{"formula": "FeCN2", "sg": "P-6m2, No. 187", "xc": "AM05", "volume per atom [Å³ per atom]": 9.7, "expt.": "FeCN2 (P63/mmc): volume = 10.87 Å³/atom (293 K, diffraction)"}